MS-PBEl gives the point defect Sb$_\text{S}$ (next to 3 Cu and 1 Ge) in Cu$_2$GeS$_3$ (Imm2) (1/15 substitution) an electronic density of states near the Fermi level (within about 0.4 eV) of 0.207 states/eV per atom.
EAM (force field) gives WPd3 (Pmmn) a softest optical mode frequency at q = 0 (negative if unstable) of 64.29 cm⁻¹.
HSE06 predicts that the (10-10) surface of AgGa$_3$Al (P6$_3$mc) (7.7 Å thick) has a vacuum work function of 4.0 eV.
MACE-MPA-0 (machine-learned potential) gives the point defect In$_\text{Zn}$ in CaZn$_2$Ga$_3$ (P6/mmm) (1/12 substitution) a ΔE$_{sub}$ of 0.6 eV.
r2SCAN+D3(BJ)+SOC predicts that the (101) surface of Ti3Bi (I4/mcm) (11.8 Å film) has an electronic density of states near the Fermi level (within about 0.2 eV) of 0.983 states/eV per atom.
PBEsol predicts that the neutral point defect Va$_\text{Sn}$ in Ag$_4$Sn$_3$Se$_8$ (R-3m) (30-atom host supercell, chemical potentials taken from the elemental phases) has a formation energy E$_f$ of 2.0 eV.
SevenNet-l3i5 (machine-learned potential) gives the (100) surface of Rb$_2$KTcO$_4$ (I-4) (15.8 Å thick) a surface energy γ of 0.2 J/m^2.
HISS gives a film with its surfaces parallel to the (10-11) planes of Ta$_5$Nb$_2$Ni$_6$ (film thickness ~8 Å, plane indexed on the ordered lattice) an electronic density of states near the Fermi level (within about 0.2 eV) of 0.611 states/eV per atom.
PET-MAD-S 1.6 (machine-learned potential) gives V$_2$B$_3$ (Cmcm) a mean atomic volume of 8 Å³ per atom. Experimentally, V2B3 (Cmcm) has a volume of 8.41 Å³/atom (diffraction).
HSE06 gives the point defect Co$_\text{W}$ in wolframite-type MgWO$_4$ (12.5% Co substitution) a unit cell dimension a of 4.671 angstrom, a cell length b of 5.660 angstrom, a lattice parameter c of 4.920 angstrom, an average of the 6 shortest interatomic distances from the doping site of 1.849 angstrom and a relative change in mean atomic volume of -0.824 %.
SevenNet-0 (machine-learned potential) predicts that the neutral point defect In$_\text{i}$ in In$_3$Se$_2$S$_2$ (R3m) (28-atom host supercell, chemical potentials taken from the elemental phases) has a formation energy E$_f$ of 0.5 eV.
LDA predicts that the point defect Pt$_\text{Cu}$ in MgHfCu$_4$ (F-43m) (1/16 substitution) has an electronic density of states near the Fermi level (within about 0.4 eV) of 0.466 states/eV per atom.
r²SCAN predicts that the (110) surface of MnFe$_2$PdNi$_2$ (P4mm) (7.4 Å thick) has a vacuum work function of 4.5 eV.
PET-OMat-S (machine-learned potential) predicts that the neutral point defect Va$_\text{Ga}$ (site 2 of 3) in Ga$_3$Al$_3$PAs$_5$ (P1) (24-atom host supercell, chemical potentials taken from the elemental phases) has a formation energy E$_f$ of 3.2 eV.
PBEsol gives the point defect In$_\text{Tl}$ in TlTe (C2/c) (1/16 substitution) a ΔE$_{sub}$ of 0.2 eV.
r2SCAN+D4 predicts that a neutral Ga interstitial in In6GaBi (P4/mmm) (32-atom cell) has an electronic density of states near the Fermi level (within about 0.4 eV) of 0.426 states/eV per atom.
r²SCAN predicts that NaBC (P-6m2) has a G$_{VRH}$ of 116.9 GPa, a Hill-averaged Young's modulus of 275.8 GPa, an elastic stiffness coefficient c$_{11}$ of 508.3 GPa, an elastic stiffness coefficient c$_{12}$ of 71.74 GPa, an elastic stiffness coefficient c$_{13}$ of 3.40 GPa and an elastic stiffness coefficient c$_{33}$ of 231.8 GPa.
HSE06 gives the (100) surface of Cs$_2$RbNbOF$_5$ (I4mm) (13.3 Å thick) a vacuum work function of 1.7 eV.
PBEsol gives the (110) surface of SnTe$_2$ (Pa-3) (10.6 Å thick) a theoretical energy gap of 0.5 eV.
r2SCAN+SOC predicts that ordered Cs$_{0.5}$K$_{0.5}$CdSb (P-3m1) has a mean atomic volume of 38 Å³ per atom.
LDA gives the point defect Hg$_\text{In}$ in ZnIn$_2$ (Fm-3m) (1/16 substitution) (remark: doubtful) an electronic density of states near the Fermi level (within about 0.4 eV) of 0.351 states/eV per atom.
HISS predicts that the (10-10) surface of beta-SrCN2 (R-3m) (4.6 Å film) has an electron affinity (EA) of 1.9 eV.
rMS-RPBEl predicts that a neutral N vacancy (site 7 of 7) in Ga4Al4N7P (Cm) (32-atom cell, from the pure elements) (remark: doubtful: it includes the strain energy of another functional's geometry) has a formation energy E$_f$ of 4.7 eV.
r2SCAN+D3(BJ)+SOC predicts that the point defect Sn$_\text{Pd}$ (site 2 of 2) in D022 TaPd$_3$ (I4/mmm) (1/27 substitution) has an electronic density of states near the Fermi level (within about 0.4 eV) of 0.443 states/eV per atom.